Calculated properties

Mg2Zn3S5 (Imm2, No. 44), [010] axis strained uniaxially by -0.5% / GLLB-SC / calculated band gap 4.30 eV
Ca3FeNb2O9 (P-3m1, No. 164), at a pressure of 6 GPa / GGA-PBEsol (remark: doubtful: the run may have ended in a false, metastable or unconverged electronic or spin state) / calculated band gap 0.00 eV
Pb2SSe (P4mm, No. 99) / WC / calculated band gap 0.19 eV; vs experiment: PbS0.5Se0.5 (alloy, Fm-3m): band gap = 0.33 eV (300 K)
LiY2RuO6 (C2/m) / r²SCANh / calculated band gap 1.98 eV